First-principles data

formula & space group & system & theory & remark & result & experiment \\
\hline
Hg$_{8}$S$_{3}$Se$_{4}$Te & P4/mmm & - & TM & doubtful: it includes the strain energy of another functional's geometry & E$_{form}$ -0.05 eV atom⁻¹ & - \\
La$_{5}$ZnPb$_{3}$ & P6$_{3}$/mcm & (0001) in-plane biaxial strain of +1.6% & DFT-PBEsol & - & electronic DOS in a window of about ±0.4 eV centered on the Fermi energy 1.137 states/eV per atom; E$_{strained}$ − E$_{unstrained}$ 5.734 meV/atom; direction-averaged in-plane stress σ$_{ip}$ (positive for tension) 1.880 GPa & - \\
TaMn$_{2}$In & P4/mmm & collinear AFM, moments changing sign from one (110) plane to the next & DFT (r2SCAN) & - & atomic volume 16.7 A^3/atom & - \\
Hf3ScP4 & P3m1 & - & PET-OMAD-S (machine-learned potential) & - & atomic volume 17.7 A^3/atom & - \\
Pb$_{5}$ZnSTe$_{5}$ & P3m1 & - & hybrid DFT (HSE06) & - & computed E$_{g}$ 1.02 eV & - \\
Rb2SnPo2 & Ibam & - & hybrid DFT (HSE06) & - & computed E$_{g}$ 1.25 eV & - \\
Fe2AgIn3 & P4/mmm & - & hybrid DFT (HSE06) & doubtful: it relaxed to a cell whose proportions differ from the given one's by over 8% & atomic volume 18.8 A^3/atom & - \\
ZrMn$_{2}$Pd$_{9}$ & P4/mmm & ε_[100] = -1.2%, uniaxial & DFT (r2SCAN) & - & electronic DOS in a window of about ±0.4 eV centered on the Fermi energy 0.628 states/eV per atom; spin polarization near E$_{F}$ -9.01 %; maximum atom-resolved spin moment 4.198 μ_B & - \\
LaPtSn & F$\bar{4}$3m & - & DFT-PBEsol & - & electronic DOS in a window of about ±0.2 eV centered on the Fermi energy 1.851 states/eV per atom; average v$_{F}$ 1.728 10⁵ m/s & - \\
Si$_{7}$Ge$_{5}$ & Cm & - & DFT (r2SCAN) & - & electronic DOS in a window of about ±0.4 eV centered on the Fermi energy 0.311 states/eV per atom & - \\
C$_{2}$I$_{4}$O$_{2}$Pt$_{2}$ & C2/c & (001) in-plane biaxial strain of -2.25%, no out-of-plane cell relaxation & HSE06+D3(BJ) & doubtful & CBM effective mass 1.43 m₀ & - \\
Fe$_6$N$_2$NiPt & P4/mmm & P4/mmm chemical order, 67% hetero-pairs & DFT (r2SCAN) & - & electronic DOS in a window of about ±0.4 eV centered on the Fermi energy 0.725 states/eV per atom; spin polarization near E$_{F}$ -77.08 %; maximum atom-resolved spin moment 2.812 μ_B; total energy with respect to the Fm$\bar{3}$m-ordered phase -1.808 meV/atom & - \\
MgCd$_{2}$SSe$_{2}$ & Cm & - & optB86b-vdW & - & reciprocal of the direction-averaged inverse hole effective mass 0.331 m₀ & - \\
ZrRuMnAl & F$\bar{4}$3m & ε_[001] = -0.8%, uniaxial & DFT-PBEsol & - & electronic DOS in a window of about ±0.2 eV centered on the Fermi energy 1.093 states/eV per atom; average v$_{F}$ 1.675 10⁵ m/s; spin polarization near E$_{F}$ -90.43 %; maximum atom-resolved spin moment 1.952 μ_B; magnetocrystalline anisotropy K per atom (K > 0 for an easy axis) -0.020 meV/atom; MAE per unit volume (positive for easy-axis anisotropy) -0.217 MJ/m³ & - \\
ZnAl2SiN4 & I-42m & on the lattice of ZnAl2GeN4 & DFT-PBEsol & - & G$_{VRH}$ 117.0 GPa; VRH-averaged elastic modulus E 284.9 GPa; elastic stiffness coefficient c$_{11}$ 261.5 GPa; elastic stiffness coefficient c$_{12}$ 118.1 GPa; elastic stiffness coefficient c$_{13}$ 121.6 GPa & - \\
VMo$_{5}$N$_{3}$ & P3m1 & - & hybrid DFT (HSE06) & - & atomic volume 11.5 A^3/atom & - \\
Na$_{2}$TeF$_{6}$ & P312 & - & DFT (r2SCAN) & - & threshold energy for strong absorption (10 per micrometer) 4.277 eV; reflectivity R(λ = 589 nm) 5.928 %; optical constant n at 589 nm 1.644; k at 589 nm 0.000; optical constant n at 193 nm 1.142; k at 193 nm 0.006 & - \\
rhombohedral BiAlO$_{3}$ & R3c & (11$\bar{2}$0) in-plane biaxial strain of +1%, no out-of-plane cell relaxation & DFT-PBEsol & - & E$_{strained}$ − E$_{unstrained}$ 1.783 meV/atom; direction-averaged in-plane stress σ$_{ip}$ (positive for tension) 3.033 GPa & - \\
monoclinic disilver carbonate & - & ε_[100] = -1.5%, uniaxial & BEEF-vdW & - & atomic volume 13.9 A^3/atom & unstrained Ag2CO3 (P21/m): volume = 12.57 Å³/atom (diffraction) \\
Pd$_{2}$Te$_{3}$ & R$\bar{3}$m & - & r²SCAN+rVV10 & - & lattice parameter a 4.044 angstrom; cell parameter along the c axis 50.19 angstrom; crystallographic density D$_{x}$ 8.347 g cm⁻³; mean nearest-neighbor separation 2.675 angstrom & - \\
C2H8IN & C2/m & at 3 GPa & HSE06+D3(BJ) & - & computed E$_{g}$ 5.88 eV & - \\
Au$_{7}$Ag & Fm$\bar{3}$m & - & HSE12 & - & electronic DOS in a window of about ±0.2 eV centered on the Fermi energy 0.251 states/eV per atom & - \\
InGa$_{2}$TeSe$_{2}$ & P3m1 & (0001) in-plane biaxial strain of -2% & HSE06+D3 & - & ε$_{⊥}$ (normal to the (0001) plane) 1.349 % & - \\
La$_{2}$Ag$_{3}$Al$_{4}$Ge & P$\bar{4}$m2 & - & PET-OMat-S (machine-learned potential) & without LO-TO splitting & ω$_{max}$(Γ) 294 cm^-1 & - \\